Calculated properties

We ran DFT-HSE06 on B1 ZnO (+1% isotropic strain within the (001) plane) and found that its calculated Eg (direct) is 3.810 eV. As measured, unstrained ZnO (P63mc) has a band gap of 3.37 eV (300 K).

We ran PBE+U on In3Cu5O4 (C2) (+1.5% biaxial strain in the (100) plane) (remark: doubtful: the gap is so narrow that the bands may be crossed or inverted) and found that its calculated Eg (direct) is 0.231 eV.

We ran HSE06@PBE on SnC (P63mc, hexagonal) (P = 12 GPa) and found that its calculated Eg (direct) is 2.198 eV.

When In2Sb2S3Te3 (Cm) is calculated with HSE06@PBE, the calculated Eg (direct) is 1.088 eV.

We ran GW (G₀W₀@PBE) on Ge4SSe2Te (Pm) and found that its calculated Eg (direct) is 0.972 eV.

We ran PBE0@PBE on α-CsCl (Pm-3m) (+1% biaxial strain in the (111) plane) and found that its calculated Eg (direct) is 7.428 eV. Experiment gives unstrained CsCl (Pm-3m) a band gap of 8.1 eV.

We ran DFT-PBE on InAl3O6 (R3, rhombohedral) and found that its calculated Eg (direct) is 3.823 eV.

When HfSnO4 (Cmmm, orthorhombic) (-1.5% uniaxial strain parallel to [010]) is calculated with GW (G₀W₀@PBEsol), the calculated Eg (direct) is 3.778 eV.

We ran HSE06@PBE on CaMgOS (R3m, rhombohedral) (P = 2.5 GPa) and found that its calculated Eg (direct) is 3.359 eV.

We ran DFT-PBEsol on CdZnTe2 (R3m, rhombohedral) and found that its calculated Eg (direct) is 0.698 eV.

We ran HSE06@PBE on WMoTe4 (P-3m1, trigonal) (+1% uniaxial strain parallel to [0001]) and found that its calculated Eg (direct) is 1.466 eV.

We ran DFT-r2SCAN on Mo4S3Se4Te (P3m1, trigonal) and found that its calculated Eg (direct) is 0.707 eV.

We ran DFT-PBE on w-BN and found that its calculated Eg (direct) is 8.289 eV. In the lab, BN (hexagonal (h-BN), P63/mmc) shows a smallest direct gap of 6.45 eV (film, doped, 300 K, photocurrent excitation spectroscopy).

When colquiriite LiCaAlF6 is calculated with HSE06@PBE, the calculated Eg (direct) is 10.21 eV. Experimentally, it has a band gap of 12.65 eV (Li2ZrF6 type).

We ran DFT-PBE on GaAl3O6 (R-3) and found that its calculated Eg (direct) is 4.848 eV. Measurements on GaAl3O6 (alloy, R-3c) find a band gap of 7.88 eV (film, XPS energy-loss onset).

We ran GLLB-SC on SrPbZrTiO6 (P4mm, tetragonal) (+3% uniaxial strain parallel to [001]) and found that its calculated Eg (direct) is 4.196 eV.

We ran HSE06@PBE on β-Y2Si2O7 (C2/m, monoclinic) (+0.75% isotropic strain within the (100) plane) and found that its calculated Eg (direct) is 6.683 eV.

We ran GFN1-xTB (tight binding) on a two-dimensional crystal of AgBr (lattice parameters set to AgI values) and found that its calculated Eg (direct) is 2.791 eV.

When sodalite-type Cd4Al6O12S (-3% uniaxial strain parallel to [111]) is calculated with DFT-PBE, the calculated Eg (direct) is 2.769 eV.

We ran DFT-HSE06 on a sheet of SnTe and found that its calculated Eg (direct) is 1.283 eV.

We ran PBE0 on ScYN2 (P3m1) and found that its calculated Eg (direct) is 2.407 eV.

When GaSBr (Pmmn, orthorhombic) ([010] axis strained by -3.6%, remaining dimensions unchanged) is calculated with GW (G₀W₀@PBE), the calculated Eg (direct) is 2.200 eV.

We ran PBE0@PBE on InGaSSe (P3m1, trigonal) (biaxially strained by +2.4% in the (0001) plane, cell otherwise fixed) and found that its calculated Eg (direct) is 1.484 eV.

We ran HSE06@PBE on ZnSnO3 (R-3, rhombohedral) (lattice parameters set to ZnGeO3 values) and found that its calculated Eg (direct) is 3.951 eV. When unstrained ZnSnO3 (R-3) is measured, the band gap is 3.7 eV (powder, optical absorption).